compound	space group	case	functional	remark	result	expt.
tantalum	Im3̄m	at 8 GPa	DFT (PBEsol)	-	density of states N(E) averaged over approximately EF ± 0.2 eV 1.255 states/eV per atom; Fermi velocity averaged over the Fermi surface 6.398 10⁵ m/s	-
dhcp silver	-	-4.5% biaxial strain in the (0001) plane	DFT (PBEsol)	-	density of states N(E) averaged over approximately EF ± 0.2 eV 0.260 states/eV per atom; Fermi velocity averaged over the Fermi surface 14.03 10⁵ m/s; orientationally averaged unscreened plasma frequency 9.303 eV; in-plane Drude plasma frequency 9.403 eV; unscreened plasma frequency along c 9.098 eV; orientationally averaged ρλ figure of merit 8.123 10⁻¹⁶ Ω m²	unstrained Ag (Fm-3m): plasma energy 9.12 eV (Drude model), plasma energy 9.01 eV (from infrared optical properties); unstrained Ag (phase not stated): plasma energy 9.01 eV (Drude fit to measurements, epsilon infinity taken as 1)
NbRuRhAl	P4mm	-	WC	-	density of states N(E) averaged over approximately EF ± 0.2 eV 0.650 states/eV per atom; Fermi velocity averaged over the Fermi surface 4.080 10⁵ m/s	-
niobium	-	-	DFT (PBEsol)	-	density of states N(E) averaged over approximately EF ± 0.2 eV 1.478 states/eV per atom; Fermi velocity averaged over the Fermi surface 5.742 10⁵ m/s	-
alpha-titanium	-	at 3 GPa	AM05	-	density of states N(E) averaged over approximately EF ± 0.2 eV 1.033 states/eV per atom	-
AuGa	P2₁3	on the lattice of PdGa	optB88-vdW	doubtful	density of states N(E) averaged over approximately EF ± 0.2 eV 0.226 states/eV per atom	-
nickel trialuminide	P6̄m2	on the lattice of AgAl3	DFT (PBEsol)	doubtful	density of states N(E) averaged over approximately EF ± 0.2 eV 0.594 states/eV per atom; Fermi velocity averaged over the Fermi surface 5.687 10⁵ m/s	-
CuAl₃	Cmmm	-	DFT (PBE)	-	density of states N(E) averaged over approximately EF ± 0.2 eV 0.351 states/eV per atom; Fermi velocity averaged over the Fermi surface 10.47 10⁵ m/s	-
alpha-molybdenum diboride	-	on the lattice of NbB2	rev-vdW-DF2	-	density of states N(E) averaged over approximately EF ± 0.2 eV 0.539 states/eV per atom; Fermi velocity averaged over the Fermi surface 6.049 10⁵ m/s; shear modulus (VRH average) 128.7 GPa; modulus of elasticity (Hill average) 327.9 GPa; C11 472.0 GPa; C12 99.52 GPa	unstrained MoB2 (phase not stated): Young's modulus 569 GPa
AuIn₂	Fm3̄m	-	DFT (PBE)	-	density of states N(E) averaged over approximately EF ± 0.2 eV 0.348 states/eV per atom; Fermi velocity averaged over the Fermi surface 11.69 10⁵ m/s	-
NaHg₂	Fd3̄m	on the lattice of NaAg2	DFT-LDA	-	density of states N(E) averaged over approximately EF ± 0.2 eV 0.294 states/eV per atom	-
TiNbAl₂	I4/mmm	-	DFT (r2SCAN)	-	density of states N(E) averaged over approximately EF ± 0.2 eV 0.598 states/eV per atom; Fermi velocity averaged over the Fermi surface 4.300 10⁵ m/s; orientationally averaged unscreened plasma frequency 4.737 eV; in-plane Drude plasma frequency 4.619 eV; unscreened plasma frequency along c 4.965 eV; orientationally averaged ρλ figure of merit 11.48 10⁻¹⁶ Ω m²	-